Formula; Space group; Case; Method; Remark; Result; measured
intermetallic Nb3Ga2; P4/mbm; Nb-site Sc (4-fold site), 1/18 substitution; DFT (PBEsol); -; density of states within about 0.4 eV of the Fermi energy 0.490 states/eV per atom; -
CaSr2AsBr3; P4/mmm; -; DFT (PBEsol); -; "longitudinal wave velocity of the polycrystalline aggregate 3.995 km s⁻¹; transverse elastic wave velocity in the polycrystal 2.332 km s⁻¹; Debye temperature from elastic constants 242.1 K"; -
hcp Zn; -; (0001) facet, 9.9 Å thick layer; DFT (PBE); doubtful; density of states within about 0.2 eV of the Fermi energy 0.180 states/eV per atom; -
magnesium antimonide (Mg2Sb3); P-3m1; (11-20) facet, 4.8 Å thick layer; r2SCAN meta-GGA; -; work function 4.6 eV; -
aluminum gallium arsenide (Al5GaAs6); P31m; (10-10) facet, 6.1 Å thick layer; HSE06@PBE; -; electron affinity 4.3 eV; -
CuAl2-type Sn2Fe; -; (1 0 1) facet, 10.2 Å thick layer; r2SCAN meta-GGA; not the ground state; net magnetization 0.7 μB per atom; -
GeP; C2/m; -; PBE+D3(BJ); -; average electron effective mass 0.26 m_e; -
cadmium manganese telluride (CdMnTe2); P-3m1; (11-20) facet, 4.2 Å thick layer; DFT (PBE); -; surface energy per unit area 0.0 J/m2; -
CuSe; Pmmn; sheet, 2 layers; DFT-LDA; -; energy of cleavage 0.3 J/m2; -
Ni3Ti-type Pd3Hf; -; neutral antisite Pd on the Hf sublattice (site 2 of 2), calculated in a cell of 32 atoms; DFT (PBEsol); -; density of states within about 0.4 eV of the Fermi energy 0.304 states/eV per atom; -
anatase-type ZrO2; -; -; HSE06@PBE; -; calculated min. direct gap 6.127 eV; ZrO2 (monoclinic, P21/c): smallest direct gap = 5.3 eV (electron energy loss spectroscopy)
NaGa3; Fm-3m; -; MACE-MPA-0 (machine-learned potential); -; "elastic modulus C11 35.44 GPa; elastic modulus C12 37.94 GPa; elastic modulus C44 3.78 GPa"; -
CrFeB8; P2/m; -; DFT (PBE); -; enthalpy of formation -0.2 eV per atom; -
nickel molybdenum phosphide (NiMoP2); P6_3/mmc; neutral antisite Mo on the P sublattice, calculated in a cell of 32 atoms; DFT (PBE); -; "average outward movement of the atoms coordinating the defect site 0.167 Å; largest displacement of a host atom 0.258 Å"; -
vanadium tungsten nitride (VWN2); Pmm2; W-site Sb, 1/8 substitution; DFT (PBEsol); -; density of states within about 0.4 eV of the Fermi energy 0.431 states/eV per atom; -
Pb3S2Se; Immm; -; r2SCAN+rVV10; -; calculated Eg 0.6 eV; -
Ag; -; (0 0 1) facet, 6.2 Å thick layer; DFT (PBE); -; density of states within about 0.2 eV of the Fermi energy 0.340 states/eV per atom; -
Ga2BAs3; Imm2; (1 0 0) facet, 5.7 Å thick layer; revPBE+D3(BJ); -; electron affinity 4.6 eV; -
Co3B; Pnma; (010) surface, 9.8 Å film; r2SCAN meta-GGA; doubtful: it includes the strain energy of another functional's geometry; surface energy per unit area 2.9 J/m2; -
gamma-CuTi; -; -; DFT (PBEsol); -; volume per atom 14 Å3/atom; volume = 14.22 Å³/atom (diffraction)
tantalum vanadium nitride (TaVN2); P-6m2; (11-20) facet, 7.2 Å thick layer; DFT (PBE); -; calculated Eg 0.0 eV; -
titanium molybdenum nitride (TiMoN2); P3m1; N-site O (site 2 of 4), 6.25% O-doped; r2SCAN meta-GGA; doubtful: the average over energy may be far from the value at the Fermi level itself, and can even change the other way; density of states within about 0.4 eV of the Fermi energy 0.434 states/eV per atom; -
Y2TeO6; R-3; (10-11) surface, 4.9 Å film; HSE06@PBE; -; calculated min. direct gap 4.841 eV; -
intermetallic Pt5InPb; P4/mmm; neutral Pb monovacancy, calculated in a cell of 28 atoms; r2SCAN meta-GGA; doubtful; density of states within about 0.4 eV of the Fermi energy 0.636 states/eV per atom; -